With SevenNet-l3i5 (machine-learned potential), we obtain for β-NaS [P6_3/mmc, hexagonal] a volume per atom of 23 Å3/atom. When NaS (R-3m) is measured, the volume is 26.23 Å³/atom (diffraction).
Calculations on Ge2Si [I-4m2] (+1% biaxial strain in the (110) plane) with GFN1-xTB (tight binding) (remark: without LO-TO splitting) yield a highest phonon wavenumber at q = 0 (without LO–TO splitting) of 319 cm^-1.
With DFT (PBEsol), we obtain for trigonal Cd4Mg2SeS5 [P3m1, trigonal] a ρ of 4.160 g cm⁻³, an average nearest-neighbor distance ⟨d_NN⟩ of 2.497 Å, a lattice constant a of 4.110 Å, a unit cell dimension c of 20.12 Å and a mean Mg-site bond distance (CN = 4) of 2.473 Å.
Calculations on cubic Sc3GaC [Pm-3m, cubic] (in the unit cell of Sc3SnC) with DFT (PBEsol) yield a longitudinal sound speed in the polycrystalline material of 7.232 km/s, a shear sound speed (polycrystalline) of 4.612 km/s and a Debye temperature derived from elastic moduli of 576.1 K.
With MACE-MPA-0 (machine-learned potential), we obtain for Ru2Co4NiPt [P2/m] (-3% biaxial strain in the (010) plane) a strain energy E_s of 31.13 meV atom⁻¹ and a direction-averaged in-plane stress σ_ip (positive for tension) of -13.80 GPa.
With optB88-vdW, we obtain for tetragonal Al2PSb [P4/mmm, tetragonal] (6 GPa) a DOS near E_F (about ±0.2 eV) of 0.507 states/eV per atom.
With r2SCAN0, we obtain for stannite Cu2HgSnSe4 [I-42m] a calculated VBM–CBM gap of 1.1 eV. Experimentally, it has a band gap of 0.17 eV (stannite, 300 K, direct).
Calculations on hexagonal B2NAs [P-6m2, hexagonal] with rev-vdW-DF2 yield a ρ of 3.433 g cm⁻³, an average nearest-neighbor distance ⟨d_NN⟩ of 1.765 Å, a lattice constant a of 3.057 Å, a unit cell dimension c of 6.607 Å and a mean As-site bond distance (CN = 3) of 1.765 Å.
Calculations on marcasite-type FeSe2 [Pnnm] with DFT (PBE) yield a calculated VBM–CBM gap of 0.3 eV. Measurements on it find a band gap of 1.0 eV (orthorhombic).
With DFT (PBEsol), we obtain for tetragonal KFe2As2 [I4/mmm, tetragonal] a net spin moment of 0.3 μ_B/atom.
Calculations on Ge3SiO8 [Immm] with DFT (PBE) yield a volume per atom of 9 Å3/atom.
With MACE-MPA-0 (machine-learned potential), we obtain for orthorhombic Ge2CO6 [C222, orthorhombic] a volume per atom of 13 Å3/atom.
Calculations on tetragonal WMoGeSi3 [P4mm, tetragonal] with LAK yield a DOS near E_F (about ±0.4 eV) of 0.102 states/eV per atom.
With DFT (PBE), we obtain for rhombohedral CuInSSe [R3m, rhombohedral] (uniaxial strain ε = +0.5% along [11-20]) a strain energy E_s of 0.076 meV atom⁻¹ and a longitudinal stress in uniaxial tension (+) or compression (−) of 0.312 GPa.
Calculations on trigonal Zn2SSe [P3m1, trigonal] (ε_biax = +1.5% in the (0001) plane, all other strains zero) with RPBE yield a strain energy E_s of 4.011 meV atom⁻¹ and a direction-averaged in-plane stress σ_ip (positive for tension) of 1.894 GPa.
With MACE-MPA-0 (machine-learned potential), we obtain for rhombohedral ScBiFe2O6 [R3, rhombohedral] (remark: without LO-TO splitting) a highest phonon wavenumber at q = 0 (without LO–TO splitting) of 569 cm^-1.
Calculations on TaNbRu6 [P4/mmm] (+0.8% biaxial strain in the (001) plane) with DFT-LDA yield a DOS near E_F (about ±0.2 eV) of 1.119 states/eV per atom and a direction-averaged in-plane stress σ_ip (positive for tension) of 3.045 GPa.
With DFT (PBEsol), we obtain for hexagonal WRuCo6 [P-6m2, hexagonal] a net spin moment of 0.4 μ_B/atom.
Calculations on CaF2-type CoSi2 with DFT (PBE) yield a bulk modulus B of 179 GPa. Experiment gives CoSi2 (Fm-3m) a bulk modulus of 158 GPa (298 K, 660 A film on Si(100), from fitted C11 and C12, Brillouin scattering).
Calculations on tetragonal Sr2HfZrS2O4 [I4/m, tetragonal] with AM05 yield a ΔH_f of -2.8 eV atom⁻¹.
With HSE06@PBE, we obtain for a 2D slab of GeSb2Te4 (-0.75% equibiaxial in-plane strain) a calculated minimum direct band gap of 0.868 eV.
With PBEsol0, we obtain for tetragonal BaSrHf2O6 [I-42m, tetragonal] a calculated minimum direct band gap of 6.031 eV.
With DFT (PBEsol), we obtain for a 2D slab of GeSe (-3% equibiaxial in-plane strain) an average nearest-neighbor distance ⟨d_NN⟩ of 2.518 Å, a distance between the outermost atomic planes of 2.719 Å, a shortest bond length from Ge to its first coordination sphere of 2.518 Å and a largest Ge–ligand distance in the first coordination shell of 2.664 Å.
With EAM (force field), we obtain for cubic TiAgCu2 [Fm-3m, cubic] a volume per atom of 15 Å3/atom.
Calculations on cubic KRbCu2F6 [Fm-3m, cubic] with PET-OMat-S (machine-learned potential) yield a bulk modulus B of 71 GPa.
With DFT-LDA, we obtain for GaAlSb2 [P3m1] a volume per atom of 28 Å3/atom.
With vdW-DF-cx, we obtain for trigonal GeSiO4 [P321, trigonal] (6 GPa) a conduction-band effective mass of 0.86 m0.
Calculations on LiYAgP2 [Pmmm] with LAK (remark: doubtful: it includes the strain energy of another functional's geometry) yield a ΔH_f of -0.6 eV atom⁻¹.
With SevenNet-l3i5 (machine-learned potential), we obtain for monoclinic TaSnTe4 [P2/m, monoclinic] (remark: doubtful: it includes the strain energy of another functional's geometry) a ΔH_f of -0.2 eV atom⁻¹.
With DFT-LDA, we obtain for trigonal Hf4S7Se [P3m1, trigonal] (remark: doubtful: it includes the strain energy of another functional's geometry) a ΔH_f of -1.7 eV atom⁻¹.
With DFT (PBE), we obtain for Rb2Mg2SbBi [P4mm] (+2% uniaxial strain along [001], other dimensions held) a strain energy E_s of 0.969 meV atom⁻¹ and a longitudinal stress in uniaxial tension (+) or compression (−) of 0.430 GPa.
With HSE06@PBE, we obtain for orthorhombic Ga2AlAs3 [Imm2, orthorhombic] (ε_biax = +0.75% in the (001) plane) a calculated VBM–CBM gap of 1.6 eV.